First-principles data

Task: estimate the LAK result for ZrTi2N2O (space group I4mm).
Answer: density of states within about 0.2 eV of the Fermi energy 0.506 states/eV per atom

Q: What does PET-MAD-S 1.6 (machine-learned potential) give for NbAlPb2O6 (space group Pmm2) (under biaxial strain of +1.5% in the (001) plane)?
A: The volume per atom is 12.5 Å3/atom.

Task: estimate the GGA-PBE result for Pb4MgSSe4 (space group I4mm) (under biaxial strain of +0.8% in the (110) plane).
Answer: calculated min. direct gap 0.761 eV

Task: estimate the CHGNet 0.3.0+D3(BJ) (machine-learned potential) result for BiAgS2 (space group R-3m).
Answer: volume per atom 21.3 Å3/atom
Measurements on BiAgS2 (P-3m1) find a volume of 22.79 Å³/atom (diffraction).